Simulation summary

According to DFT (r2SCAN), an ultrathin sheet of Mg1 P2 S6 Sn1 (-1.6% in-plane biaxial strain) has an electron effective mass of 0.66 m₀.
At the HSE03 level, H2 Mg1 O5 Se1 (space group C2/c, #15) (in the MgH2SO5 lattice) shows a calculated lowest direct bandgap of 5.649 eV.
According to DFT-LDA, perite (PbBiO2Cl) has a V/N of 18.4 Å3/atom. Measurements on it find a volume of 19.49 Å³/atom (diffraction).
According to DFT (PBEsol), Pd2 Si1 (space group Fm-3m, #225) has a formation enthalpy of -0.66 eV atom⁻¹. In experiments on Pd2 Si1 (P-62m), the formation enthalpy is -240.2 kJ/mol.
According to MACE-MPA-0 (machine-learned potential), Co1 Ni3 Si1 V3 (space group Pm, #6) has a V/N of 11.6 Å3/atom.
According to BLYP, hcp Y (space group P63/mmc) has a lowest zone-center optical phonon frequency (negative if imaginary) of 83.57 cm^-1.
At the MACE-MPA-0 (machine-learned potential) level, Mo1 Se4 V1 (space group Pc, #7) shows a formation enthalpy of -0.36 eV atom⁻¹.
At the DFT (PBE) level, Se4 V1 W1 (space group P-6m2, #187) (in the TaWSe4 lattice) shows an electronic DOS in a window of about ±0.2 eV centered on the Fermi energy of 0.182 states/eV per atom, a spin polarization near EF of -45.43 % and a largest on-site spin moment of 1.188 μ_B.
At the DFT (PBE) level, Ba2 Bi2 Zn1 (space group Ibam, #72) ((010) biaxial strain, ε = +3%) shows a V/N of 40.4 Å3/atom. In the lab, unstrained Ba2 Bi2 Zn1 (Ibam) shows a volume of 36.96 Å³/atom (200 K, diffraction).
According to DFT (r2SCAN), Fe1 I1 P1 (space group Pmn21, #31) has an electron effective mass of 1.91 m₀.
According to DFT-LDA, an ultrathin sheet of Bi1 Sb1 Se3 (-1.2% in-plane biaxial strain) has a calculated lowest direct bandgap of 1.184 eV.
At the rev-vdW-DF2 level, N2 Nb1 Ti1 (space group P4/mmm, #123) ((100) biaxial strain, ε = +1%) shows an electronic DOS in a window of about ±0.2 eV centered on the Fermi energy of 0.471 states/eV per atom, a Fermi-surface average of vF of 7.653 10⁵ m/s, a total energy per atom referenced to zero strain of 3.426 meV atom⁻¹ and a mean biaxial stress (tension positive) of 5.664 GPa.
At the SevenNet-0 (machine-learned potential) level, Ge1 Nb1 O8 Zr2 (space group Pmm2, #25) (remark: without LO-TO splitting) shows a top zone-centre optical mode of 637 cm^-1.
At the DFT (PBEsol) level, O6 Pb2 Ti1 Zr1 (space group Amm2, #38) shows an a-axis length of 4.016 Å, a b-axis lattice constant of 8.001 Å, a lattice parameter c of 8.386 Å, a ρ of 8.005 g cm⁻³, a mean distance to the closest neighbouring atom of 2.035 Å and a d_min(Pb–first shell) of 2.439 Å.
At the DFT (PBE) level, an ultrathin sheet of Bi1 Sb1 Se1 Te2 (+1% in-plane biaxial strain) (remark: without LO-TO splitting) shows a top zone-centre optical mode of 169 cm^-1.
According to HSE06@PBE, Al1 Ga1 N1 P1 (space group Pmc21, #26) ((001) biaxial strain, ε = +1.5%) has a calculated lowest direct bandgap of 1.077 eV.